Computed values

Experiment gives NbN (phase not stated) a work function of 3.92 eV. PBEsol predicts that WC-type NbN (11-20) (space group P-6m2) (5.9 Å slab) has a work function φ of 4.08 eV.

LDA gives tetragonal Cd2Pb2SeS3 (space group I4/mmm) a V/N of 22.7 A^3/atom.

MACE-MPA-0 (machine-learned potential) gives trigonal Mn6NdSi3Ge3 (space group P3m1) a Voigt–Reuss–Hill shear modulus of 81.83 GPa, a Young's modulus (Voigt–Reuss–Hill average) of 199.9 GPa, a maximum zone-centre phonon frequency ω_max of the modelled cell of 378.4 1/cm, an E_mix (ref. NdMn6Ge6 and NdMn6Si6, both P6/mmm) of 14.01 meV/atom, an isotropic Poisson ratio (VRH) of 0.221 and a longitudinal wave speed cL in a polycrystal of 5.751 km/s.

PBE gives the (110) surface of MgZnO2 (space group P4/mmm) (6.4 Å film) a conduction band minimum below the vacuum level of 3.43 eV.

r²SCAN+rVV10 gives a thin film exposing the (11-20) face of GaLiS2 (≈8-Å-thick layer with the outermost S substituted by Te, indices in the ordered crystal's lattice basis) an ionisation energy of 6.05 eV.

MACE-MPA-0 (machine-learned potential) predicts that a neutral native In interstitial (In_i) in monoclinic GaIn3As2Sb2 (space group Pm) (32-site supercell, all Δμ = 0 relative to the elemental phases) has an E_form of 0.69 eV.

r²SCAN gives a neutral Hf-on-Nb antisite defect (Hf_Nb) (site 1 of 3) in triclinic Nb3Ta3Hf2C8 (space group P1) (cell size N_atoms = 32) a D(E) averaged from about 0.4 eV below to about 0.4 eV above EF of 0.283 states/eV per atom.

HSE06@PBE gives a 2D form of 1T-HfSe2 (layer count 3) a conduction band minimum below the vacuum level of 4.73 eV.

SCAN gives Sn substituting for Al in GaAlAsSb (space group P3m1) (1 in 9) (remark: doubtful: it includes the strain energy of another functional's geometry) a substitution energy E_sub of 1.13 eV.

r²SCAN+rVV10 predicts that a 2D form of GeSiP2 has an ionisation energy of 5.99 eV.

PBE+D3(BJ) gives a neutral Sb-on-Al antisite defect (Sb_Al) (site 3 of 5) in rhombohedral Al5Ga2As5Sb2 (space group R3m) (42-site supercell, all Δμ = 0 relative to the elemental phases) (remark: doubtful: it includes the strain energy of another functional's geometry) an E_form of 2.42 eV.

vdW-DF-C09 gives a neutral N vacancy in InAlNSb (space group P3m1) (36-atom cell) a D(E) averaged from about 0.4 eV below to about 0.4 eV above EF of 0.233 states/eV per atom.

PBEsol gives monoclinic Ca2Ge2Se3Te3 (010) (space group Cm) (4.8 Å slab) a calculated minimum direct band gap of 1.255 eV.

r²SCAN predicts that a neutral C vacancy (next to 5 Hf and 1 Ta) in Hf4TaC5 (space group I4/m) (30-atom cell, from the pure elements) has an E_form of 1.61 eV.

PBE+D3(BJ) gives a neutral W vacancy in MoWSe4 (space group P-6m2) (24-atom cell) (remark: doubtful: the moment doesn't fit the electron count, so bands are partly filled on this k-mesh) a net magnetic moment of the simulation cell (spin only) of 0.750 Bohr magnetons and a maximum spin magnetic moment on a single atom of 0.106 Bohr magnetons.

LAK gives Hf substituting for Mo in TaWMo2 (space group Fm-3m) (1 in 16) a D(E) averaged from about 0.4 eV below to about 0.4 eV above EF of 0.479 states/eV per atom.

HSE06 gives a neutral vacancy on the Cd sublattice (V_Cd) (next to 4 Se) in trigonal Cd2Zn2Se3Te (space group P3m1) (cell size N_atoms = 32) (remark: doubtful: the moment doesn't fit the electron count, so bands are partly filled on this k-mesh) a calculated largest spacing between adjacent energy levels near the Fermi level of 1.557 eV, a calculated energy separation between the highest filled and lowest empty states of 0.000 eV, a net magnetic moment of the simulation cell (spin only) of 1 Bohr magnetons and a maximum spin magnetic moment on a single atom of 0.220 Bohr magnetons.

HSE03 gives a 2D form of rhombohedral SnSb2Te4 (space group R-3m) (layer count 2) a calculated minimum direct band gap of 0.549 eV.

When SnS2 (P-3m1) is measured, the electron affinity is 4.16 eV (single crystal, 300 K, slight surface contamination, possible band bending, XPS and IPES). PBEsol+D3(BJ) predicts that a 2D form of 4H-SnS2 (layer count 2) has a conduction band minimum below the vacuum level of 5.40 eV.

r²SCAN gives Se substituting for Br in Na6O2BrCl (space group Fm-3m) (1 in 4) a cell length a of 8.988 Å, an avg. dopant–NN distance (12 neighbors) of 3.099 Å and a relative change in volume per atom of -0.122 %.

In the lab, GeO2 (P3221) shows a volume of 13.54 Å³/atom (298 K, diffraction). PBEsol predicts that alpha-quartz GeO2 (space group P3221) has a V/N of 13.6 A^3/atom.

PBE predicts that TaNbC (space group P3m1) has an enthalpy of formation of -0.61 eV atom⁻¹.

PBE+D3(BJ) predicts that In2AlGaSe2Te2 (space group Pm) (remark: doubtful: the gap is so narrow that the bands may be inverted) has a me* of 0.07 m_0.

RPBE gives rocksalt NbC (space group Fm-3m) a D(E) averaged from about 0.2 eV below to about 0.2 eV above EF of 0.360 states/eV per atom and an average electron speed at the Fermi level of 8.220 10⁵ m/s.

PBEsol predicts that tetragonal RuCePO (100) (space group P4/nmm) (6.0 Å slab) has a work function φ of 3.75 eV.

PBEsol gives hexagonal Pt5La (space group P6/mmm) an enthalpy of formation of -0.70 eV atom⁻¹.

PET-OMAD-S (machine-learned potential) predicts that monoclinic RbGeCl3 (100) (space group P21/m) (21.9 Å slab) has a surface energy per unit area of 0.11 J/m2.

r²SCAN gives Cu3Ni (space group Pm-3m) a D(E) averaged from about 0.2 eV below to about 0.2 eV above EF of 0.485 states/eV per atom.

PBEsol gives cubic B4AsN3 (space group P-43m) a S-wave velocity of the polycrystalline material of 7.392 km/s and an elastic Debye temperature θD of 1226 K.

PBEsol predicts that β-SbO2 (space group C2/c) has a shortest interatomic distance d_min of 1.987 Å.

vdW-DF2 predicts that a thin film exposing the (110) face of InScN2 (~9 Å slab cut parallel to {100} of the cubic parent structure, with Al occupying the outermost Sc sites) (remark: doubtful: the gap is so narrow that the bands may be crossed or inverted) has a calculated minimum direct band gap of 0.722 eV.

PBE predicts that rhombohedral Cd2SSe (11-20) (space group R-3m) (4.0 Å slab) has an ionisation energy of 5.37 eV.